[SCAN+rVV10] BaMn2Sn2 (I4/mmm): volume per atom = 25.9 Å3/atom
[r2SCAN meta-GGA] CaIrAl3 (I4mm, #107): formation energy from the elements = -0.58 eV atom⁻¹
[DFT-LDA] Ca2OS (R-3m, #166): single-crystal elastic constant C13 = 52.18 GPa, single-crystal elastic constant C33 = 159.9 GPa, single-crystal elastic constant C44 = 68.65 GPa, Poisson's ratio (Hill) = 0.236, longitudinal wave velocity of the polycrystalline aggregate = 7.222 km s⁻¹, vt (polycrystal) = 4.246 km s⁻¹
[r2SCAN meta-GGA] TiCd2 (P6/mmm): magnetization M = 0.46 Bohr magnetons per atom
[SevenNet-l3i5 (machine-learned potential)] Ba4Zr3PbO12 (Im-3m, #229), -0.8% uniaxial deformation along [111]: volume per atom = 15.5 Å3/atom
[r2SCAN meta-GGA] Ag2HgSiS4 (Pmn21): lowest q = 0 optical phonon frequency ν_opt (minus sign if imaginary) = 22.75 1/cm
[SevenNet-l3i5 (machine-learned potential)] GaAl2BP4 (Pmm2, #25), under 1.5 GPa pressure: volume per atom = 17.4 Å3/atom
[SevenNet-l3i5 (machine-learned potential)] ordered Hg0.4Zn0.6S (R3m, #160), +2% uniaxial deformation along [11-20], cell otherwise fixed: lowest q = 0 optical phonon frequency ν_opt (minus sign if imaginary) = 24.55 1/cm
[DFT-LDA] In2GaAlSe4 (C2, #5), ε_biax = +4.5% in the (001) plane: volume per atom = 27.3 Å3/atom
[DFT-LDA] B1 CaO, +1.6% (111) biaxial strain, out-of-plane dimension fixed: lowest q = 0 optical phonon frequency ν_opt (minus sign if imaginary) = 267.0 1/cm, average high-frequency dielectric constant = 3.857, mean long-wavelength refractive index = 1.964, linear birefringence (e-ray index minus o-ray index) = -0.007 [measured: unstrained CaO (Fm-3m): electronic permittivity 3.27, refractive index 1.837 (at 600 nm)]
[revM11] α-BeO, +1.2% uniaxial deformation along [1-100]: calculated min. direct gap = 15.61 eV [measured: unstrained BeO (P63mc): band gap 10.4 eV]
[GGA-PBEsol] ordered Ta0.5Nb0.5Co3 (Fm-3m, #225): Poisson's ratio (Hill) = 0.263, longitudinal wave velocity of the polycrystalline aggregate = 6.456 km s⁻¹, vt (polycrystal) = 3.663 km s⁻¹, Debye temperature ΘD from the average sound velocity = 536.4 K
[HSE06 hybrid DFT] MnCuZn6 (P4/mmm, #123), ε_biax = -2% in the (001) plane: volume per atom = 14.4 Å3/atom
[HSE06 hybrid DFT] SrZn2In (F-43m, #216), at the lattice parameters of SrMg2In: lowest q = 0 optical phonon frequency ν_opt (minus sign if imaginary) = 38.99 1/cm
[r2SCAN meta-GGA] MgZrSiO5 (Cc, #9) (remark: without LO-TO splitting): highest phonon wavenumber at q = 0 (without LO–TO splitting) = 986 1/cm
[r2SCAN meta-GGA] Ti2NbCu (Fm-3m, #225): volume per atom = 15.5 Å3/atom